First-principles data

| crystal | symmetry | case | observed | functional | remark | result |
|---|---|---|---|---|---|---|
| NbAu2 | P6/mmm | at 4 GPa | - | PBEsol+DMFT | - | calculated band gap Eg 0.00 eV |
| In2MgO4 | Fd-3m, #227 | fixed CdIn2O4 cell | - | M05 | - | calculated direct gap Eg,dir 4.103 eV |
| VNb2HfN4 | P3m1, #156 | - | - | PET-OMat-S (machine-learned potential) | - | volume 10.5 Å3/atom |
| RuW4Ta | Cmm2, #35 | - | - | MACE-MPA-0 (machine-learned potential) | - | volume 16.1 Å3/atom |
| PbZn3SeTe3 | Pmm2 | - | - | r2SCAN+rVV10 | - | formation enthalpy -0.45 eV/atom |
| SrB2C2 | P4/mbm, #127 | - | - | MACE-MPA-0 (machine-learned potential) | - | Hill shear modulus 81.41 GPa; VRH Young's modulus 204.3 GPa; c11 372.9 GPa; c12 189.9 GPa; c13 33.12 GPa; c33 166.3 GPa |
| HfTiNi4 | F-43m | - | - | PET-OMat-S (machine-learned potential) | - | formation enthalpy -0.42 eV/atom |
| PbCs2Cl2At2 | I4/mmm, #139 | - | - | LDA | - | minimum optical phonon frequency ω_min at the Γ point (imaginary modes negative) 20.67 cm^-1 |
| Mg6SeS5 | P-62m, #189 | - | - | PBEsol | - | volume 18.0 Å3/atom |
| HfAgCsF6 | P312, #149 | [1-100], [11-20] shear strain component = +4.5% | - | HSE06 | - | average distance from each atom to its closest neighbor 2.176 Å; shortest Ag–neighbor distance in the first coordination shell 2.493 Å; maximum first-shell Ag–neighbour separation r_max 2.527 Å |
| TiZrSe4Br4 | C2, #5 | - | - | r2SCAN+D3(BJ) | - | calculated band gap Eg 1.09 eV |
| Sc2SiGeSe6 | R3, #146 | biaxially strained by -3% in the (0001) plane | - | rVV10 | - | volume 24.2 Å3/atom |
| GeCu2O4 | Fddd, #70 | biaxially strained by -1% in the (110) plane | GeCu2O4 (I41/amd): ordered moment = 0.89 μB (for Cu, roughly, at 2 K, by neutron diffraction, on a powder) | r2SCAN+D3(BJ)-ATM | - | largest atomic spin magnetic moment 0.687 μB |
| columbite-type Nb2MgO6 | - | - | - | r²SCAN | - | minimum optical phonon frequency ω_min at the Γ point (imaginary modes negative) 75.20 cm^-1; average electronic part of the relative permittivity 4.557; direction-averaged n(0) 2.135 |
| BeLiSb | P6_3mc, #186 | - | - | r2SCAN0 | - | calculated band gap Eg 2.14 eV |
| rutile MgF2 | P4_2/mnm, #136 | - | highest zone-centre phonon = 515 cm⁻¹ (polarized Raman scattering at room temperature) | PBEsol | without LO-TO splitting | top zone-centre optical mode 507 cm^-1 |
| TiAg2Li2Se4 | C222, #21 | - | - | r²SCAN | - | calculated band gap Eg 1.43 eV |
| Nb2Li2Se3S | P3m1, #156 | ε_[11-20] = +3%, uniaxial | - | PET-OMAD-S+D3(BJ) (machine-learned potential) | - | strain energy 5.823 meV per atom; σ_uniaxial (tensile > 0) 3.835 GPa |
| InTiHf3 | Imm2, #44 | - | - | N12 | - | formation enthalpy -0.07 eV/atom |
| SnThK2S4 | P2/m, #10 | - | - | r2SCAN+SOC | - | mh* (harmonic average over directions) 0.596 m₀ |
| SnPb5S6 | P-3m1, #164 | fixed Pb5SnSe6 cell | - | HSE06 | - | calculated band gap Eg 1.01 eV |
| InScN2 | P-4m2, #115 | ε_[001] = +1.5%, uniaxial | - | rSCAN | - | calculated direct gap Eg,dir 2.255 eV |
| IrTiGe | P-6m2, #187 | +1.5% [0001] uniaxial strain, lateral dimensions fixed | unstrained IrTiGe (Pnma): band gap = 0 eV (a metal, no gap) | r2SCAN+SOC | - | calculated band gap Eg 0.00 eV |
| NiMoTi4 | P4/mmm, #123 | - | - | vdW-DF-C09 | - | calculated band gap Eg 0.00 eV |
| AlInN2 | P3m1, #156 | ε_[0001] = +1%, uniaxial | Al0.5In0.5N (alloy, wurtzite, P63mc): optical gap = 2.56 eV (film, sputtered on sapphire, degenerate n-type 10^20-10^21 cm-3, Burstein-Moss shifted) | LAK | - | calculated band gap Eg 1.54 eV |
| Rh3TiSc2 | P4/mmm, #123 | - | - | HISS | - | D(E) averaged from about 0.2 eV below to about 0.2 eV above EF 0.464 states/eV per atom |
| W2IrCo | I4/mmm | - | - | PBEsol | without LO-TO splitting | top zone-centre optical mode 237 cm^-1 |
| VS2 | R-3m | - | VS2 (P-3m1): highest zone-centre phonon = 390 cm⁻¹ (powder, 5 K, far-infrared absorption in a CsI pellet) | r2SCAN+rVV10 | without LO-TO splitting | top zone-centre optical mode 399 cm^-1 |
| Ga2Li2S3Se | C2, #5 | - | - | PBEsol | - | formation enthalpy -1.01 eV/atom |
| L12 AgPt3 | - | +2% [110] uniaxial strain, lateral dimensions fixed | - | PET-OMat-S (machine-learned potential) | - | minimum optical phonon frequency ω_min at the Γ point (imaginary modes negative) 101.9 cm^-1 |
| LuLiC2O6 | R-3, #148 | ε_[0001] = +1.6%, uniaxial | - | PBEsol | - | calculated band gap Eg 4.47 eV |
| Mg2B3 | C2/m | - | - | PBEsol | - | formation enthalpy 0.63 eV/atom |